formula & space group & case & theory & result & expt. \\
\hline
Ag$_{4}$WO$_{4}$ & I4/mmm, tetragonal & - & r2SCAN meta-GGA & lattice constant a 7.180 Å; lattice parameter c 4.957 Å; density 8.828 g/cc; mean nearest-neighbor separation 2.110 Å; shortest interatomic contact 1.892 Å & - \\
Nb$_{2}$AsP & Imm2, orthorhombic & - & DFT (PBEsol) & lattice constant a 3.356 Å; b lattice parameter 3.404 Å; lattice parameter c 11.45 Å; density 7.404 g/cc; mean nearest-neighbor separation 2.542 Å; shortest interatomic contact 2.515 Å & - \\
melilite-type Ba$_{2}$ZnGe$_{2}$O$_{7}$ & - & germanium-site antimony, 1 of 4 replaced & r2SCAN meta-GGA & lattice constant a 8.387 Å; lattice parameter c 5.651 Å; mean dopant–neighbour distance over the 4 closest atoms 1.972 Å; change in average atomic volume 1.728 % & - \\
MgZnO$_{2}$ & P4/mmm, tetragonal & zinc-site lithium, (001)-oriented, in-plane biaxial strain of -1.5%, 1 of 8 sites doped & DFT (PBEsol) & lattice constant a 2.959 Å; lattice parameter c 4.256 Å; mean dopant–neighbour distance over the 6 closest atoms 2.132 Å; change in average atomic volume -0.922 % & - \\
InGa$_{2}$Se$_{2}$S & - & 2D form & r2SCAN meta-GGA & lattice constant a 3.797 Å; b lattice parameter 19.76 Å; mean nearest-neighbor separation 2.432 Å; vertical distance between the top and bottom atoms 5.187 Å; mean bond length at the Ga site for 4-fold coordination 2.439 Å & - \\
Mg$_{5}$Zn$_{2}$O$_{7}$ & C2/m, monoclinic & - & r2SCAN meta-GGA & lattice constant a 9.459 Å; b lattice parameter 4.220 Å; lattice parameter c 6.670 Å & - \\
PaBr$_{4}$ & I4$_{1}$/amd, tetragonal & - & DFT (PBEsol) & lattice constant a 8.757 Å; lattice parameter c 7.931 Å; density 6.014 g/cc; mean nearest-neighbor separation 2.810 Å; shortest interatomic contact 2.810 Å & a = 8.824, c = 7.957 Å (diffraction), density = 5.9 g/cm³ (298 K) \\
MgGeO$_{3}$ & C2/m, monoclinic & - & DFT (PBEsol) & lattice constant a 12.63 Å; b lattice parameter 3.037 Å; lattice parameter c 5.796 Å; density 4.425 g/cc; mean nearest-neighbor separation 1.805 Å; β angle of the conventional unit cell 101.9 degrees & MgGeO3 (ilmenite, R-3): density = 4.97 g/cm³ \\
Sn3Ge3N8 & R3 & C substituting for N (next to 3 Ge), 1 in 16 & DFT (PBEsol) & lattice constant a 10.15 Å; lattice parameter c 6.200 Å; mean dopant–neighbour distance over the 3 closest atoms 1.996 Å; change in average atomic volume 1.170 % & - \\
2H-SnS$_{2}$ & P$\bar{3}$m1, trigonal & - & r2SCAN+D3(BJ) & lattice constant a 3.659 Å; lattice parameter c 5.955 Å; density 4.397 g/cc; mean nearest-neighbor separation 2.569 Å; mean bond length at the Sn site for 6-fold coordination 2.569 Å & a = 3.649 Å (powder X-ray diffraction), density = 4.5 g/cm³ (288 to 298 K) \\
Ti$_{2}$WMoSi$_{4}$ & Pmm2, orthorhombic & - & r2SCAN meta-GGA & lattice constant a 3.120 Å; b lattice parameter 7.849 Å; lattice parameter c 4.779 Å; density 6.921 g/cc; mean nearest-neighbor separation 2.570 Å; mean bond length at the Mo site for 12-fold coordination 2.764 Å & - \\
In$_{8}$P$_{3}$As$_{2}$Sb$_{3}$ & Pm, monoclinic & indium-site lead (next to 2 As, 1 P and 1 Sb), with 12.5% lead & r2SCAN meta-GGA & lattice constant a 7.691 Å; b lattice parameter 8.857 Å; lattice parameter c 7.628 Å; mean dopant–neighbour distance over the 4 closest atoms 2.861 Å; change in average atomic volume 2.517 % & - \\
GeSi$_{3}$O$_{8}$ & Pmmm, orthorhombic & - & DFT (PBE) & lattice constant a 2.746 Å; b lattice parameter 6.065 Å; lattice parameter c 6.097 Å; density 4.659 g/cc; mean nearest-neighbor separation 1.798 Å; mean bond length at the Si site for 6-fold coordination 1.812 Å & - \\
LaPt$_{2}$GeSi & Pmm2, orthorhombic & - & DFT (PBEsol) & lattice constant a 4.323 Å; b lattice parameter 4.326 Å; lattice parameter c 9.873 Å; density 11.33 g/cc; mean nearest-neighbor separation 2.617 Å; shortest interatomic contact 2.428 Å & - \\
Sc2Au2SnGe & P-4m2 & Zr substituting for Sc (site 2 of 2), 1 in 8 & r2SCAN meta-GGA & lattice constant a 4.494 Å; lattice parameter c 6.364 Å; mean dopant–neighbour distance over the 4 closest atoms 2.726 Å; change in average atomic volume 0.270 % & - \\
TiSnTe4 & P3m1 & - & PBE+D3(BJ) & lattice constant a 3.927 Å; lattice parameter c 12.79 Å & - \\